Calculated properties

[PBE+U] HfNb2VO8 (Pmmm, no. 47): mean density of states in a window of roughly ±0.4 eV centred on EF = 0.233 states/eV per atom, spin polarisation near the Fermi level = 15.05 %, largest single-site spin moment (m_max) = 1.843 μ_B
[RPBE] PdNiGeSi (Pmc21), (010) surface, 17.7 Å film: mean density of states in a window of roughly ±0.2 eV centred on EF = 0.369 states/eV per atom
[r²SCAN] In8P3NAs4 (R3m, no. 160) (remark: doubtful: it includes the strain energy of another functional's geometry): E_form = -0.26 eV/atom
[r²SCAN] Ti2Ga, slab model of the (10-10) surface, ≈8 Å thick, Ga → Tl substitution at the outermost Ga sites: mean density of states in a window of roughly ±0.2 eV centred on EF = 1.076 states/eV per atom
[PBE+U] CuSO4 (Cmcm): calculated E_gap = 0.60 eV
[GGA-PBEsol] Zn2SeTe (P3m1, no. 156), Zn_Te⁰ center, 36-atom cell, μi = μi(pure element): energy of formation = 3.09 eV
[r²SCAN] PbCdSnTe3(11-20) (P3m1, no. 156), 8.8 Å slab: E_vac − E_VBM = 4.85 eV
[PET-OMat-S (machine-learned potential)] CdHgZnS3 (Cm, no. 8): polycrystalline shear modulus in the Voigt-Reuss-Hill approximation = 21.44 GPa, Young's modulus (Voigt–Reuss–Hill average) = 57.09 GPa, Poisson's ratio from the Hill-averaged bulk and shear moduli = 0.332, longitudinal wave velocity of the polycrystalline aggregate = 3.962 km/s, isotropic aggregate VS = 1.989 km/s, Debye temperature derived from elastic moduli = 229.5 K
[LDA] WMoS3Se (R3m, no. 160), Sb_Se center, (0001) biaxial strain ε∥ = -1.5% (ordered-cell indexing), 1 of 4 sublattice sites (remark: doubtful: the moment doesn't fit the electron count, so bands are partly filled on this k-mesh): net μ_spin per cell = 0.606 μ_B, largest single-site spin moment (m_max) = 0.126 μ_B
[r²SCAN] WTiO4(100) (I-4m2, no. 119), 3.9 Å slab: work function φ = 4.10 eV
[PBE+D3(BJ)] NbWMo2S8 (Pmm2): average distance from Nb to its 6 nearest neighbors = 2.437 Å
[r²SCAN] Cd3Zn2Te5 (Imm2, no. 44), Cl_Te center (next to 1 Cd and 3 Zn), 10% Cl doping: unit cell dimension a = 4.538 Å, unit-cell edge length b = 22.88 Å, lattice parameter c = 6.335 Å, average distance from the dopant site to its 4 nearest neighbors = 2.867 Å, change in average atomic volume = 1.454 %
[GGA-PBEsol] CuPt-ordered InAlP2 (R3m), neutral Al vacancy, 28-atom cell: mean outward displacement of first-shell atoms from the defect site = -0.662 Å, maximum change in position of a host atom = 2.197 Å
[GGA-PBEsol] ScAl3N4 (P3m1, no. 156), Si_Al center (site 1 of 3), substituted fraction x = 1/12: unit cell dimension a = 3.179 Å, lattice parameter c = 10.31 Å, average distance from the dopant site to its 4 nearest neighbors = 1.800 Å, change in average atomic volume = -0.687 %
[r²SCAN] VTa2NbO8 (Cmm2, no. 35): mean density of states in a window of roughly ±0.4 eV centred on EF = 0.229 states/eV per atom, spin polarisation near the Fermi level = 45.44 %, largest single-site spin moment (m_max) = 2.212 μ_B
[GGA-PBE] NaCl-type SrSe: volume = 31.3 Å^3/atom [lab value: volume = 30.23 Å³/atom (diffraction)]